Simulation summary

Task: estimate the PBE+D3(BJ) result for the (11-20) Cd2 S3 Zn1 surface (P3m1, No. 156) (t_film = 8.1 Å).
Answer: electron affinity 4.2 eV

Q: What does DFT (PBE) give for wolframite-type ScTaO4 (P2/c)?
A: The energy of formation is -3.2 eV per atom.

Q: What does DFT (PBEsol) give for a slab model of the (001) surface of Mo1 W1 (roughly 9 Å in thickness, corresponding to a {110} face of the cubic parent)?
A: The work function is 4.8 eV.

Task: estimate the PET-OMat-S (machine-learned potential) result for a nanosheet of Pt2 Se3 Te3 Zr1 (Cm, No. 8) (1-layer-thick film) (remark: doubtful: it includes the strain energy of another functional's geometry).
Answer: energy of formation -0.6 eV per atom

Task: estimate the DFT (PBEsol) result for the (100) surface of CrCS (Pmn21) (4.3 Å film) (remark: doubtful).
Answer: ionization potential 5.1 eV

Task: estimate the hybrid DFT (HSE06) result for the (11-20) surface of GaAlAs2 (R3m) (6.0 Å film).
Answer: ionization potential 5.6 eV

Task: estimate the DFT (PBE) result for the (100) C1 Ge1 Si4 surface (Imm2, No. 44) (t_film = 3.6 Å).
Answer: electron affinity 4.1 eV

Task: estimate the DFT (r2SCAN) result for a neutral H interstitial in D023 Pd3Tl (supercell size: 32 atoms).
Answer: density of states within about 0.4 eV of the Fermi level 0.326 states/eV per atom

Q: What does HSE06@PBE give for the (110) La1 O1 S1 surface (Cmce, No. 64) (t_film = 10.7 Å)?
A: The electron affinity is 1.3 eV.

Task: estimate the DFT (PBEsol) result for the (11-20) Al2 N1 P1 surface (R3m, No. 160) (t_film = 10.3 Å).
Answer: electron affinity 4.1 eV

Q: What does DFT (PBE) give for Ge1 Mo1 Si1 (Pnma, No. 62)?
A: The density of states within about 0.4 eV of the Fermi level is 0.117 states/eV per atom.

Q: What does DFT (PBEsol) give for Cu3 Sn1 (P6_3/mmc, No. 194)?
A: The density of states within about 0.2 eV of the Fermi level is 0.267 states/eV per atom.

Q: What does DFT (r2SCAN) give for the (10-10) CsNiCl3-type caesium cadmium bromide surface (t_film = 6.6 Å)?
A: The electron affinity is 2.2 eV.

Q: What does vdW-DF-C09 give for Mo2 Se3 Te1 (P3m1, No. 156)?
A: The computed widest gap near the Fermi level is 0.686 eV and the computed gap between filled and empty levels is 0.686 eV.
In experiments on Mo2 Se3 Te1 (alloy, P63/mmc), the optical gap is 1.42 eV (1 layer, photoluminescence peak).

Task: estimate the DFT (r2SCAN) result for a (010) slab of sodium cuprate(III) (NaCuO2) (C2/m, No. 12) (t_film = 4.2 Å).
Answer: electron affinity 4.7 eV

Task: estimate the DFT (LDA) result for Se4 Ta1 W1 (P-3m1, No. 164).
Answer: density of states within about 0.4 eV of the Fermi level 0.365 states/eV per atom

Task: estimate the PET-MAD-S 1.6 (machine-learned potential) result for the (010) As1 Nb2 P1 surface (Imm2, No. 44) (t_film = 3.4 Å).
Answer: surface energy 2.0 J/m²

Task: estimate the DFT (r2SCAN) result for the (001) surface of PtCo2Si6 (Immm) (5.8 Å film).
Answer: work function 4.9 eV

Q: What does rVV10 give for tetragonal ferrous sulfide?
A: The energy of formation is -0.6 eV per atom.
When FeS (iron-rich pyrrhotite) is measured, the formation enthalpy is -23.9 kcal/mol (298 K).

Task: estimate the DFT (LDA) result for ScNi2 (Fd-3m).
Answer: density of states within about 0.4 eV of the Fermi level 0.786 states/eV per atom

Q: What does DFT (PBE) give for C5 Ge1 Si8 Sn2 (P3m1, No. 156)?
A: The density of states within about 0.4 eV of the Fermi level is 0.250 states/eV per atom.

Q: What does r2SCAN+SOC give for Sn substituting for Ge (site 2 of 3) in W4Ge3Si5 (Amm2) (1 in 6) (remark: doubtful: it includes the strain energy of another functional's geometry)?
A: The substitution energy is 1.2 eV.

Q: What does PBE+D3(BJ) give for Pt2 S1 Se3 (P3m1, No. 156)?
A: The lattice constant a is 3.724 Å, the lattice constant c is 9.513 Å, the density is 9.579 g/cm³, the mean distance to the nearest neighbour is 2.490 Å and the mean distance from Se to its 3 nearest neighbours is 2.512 Å.

Task: estimate the DFT (r2SCAN) result for a (001) slab of periclase (magnesia) (t_film = 10.5 Å).
Answer: ionization potential 5.4 eV
When MgO (Fm-3m) is measured, the ionisation energy is 6.7 eV (MIES).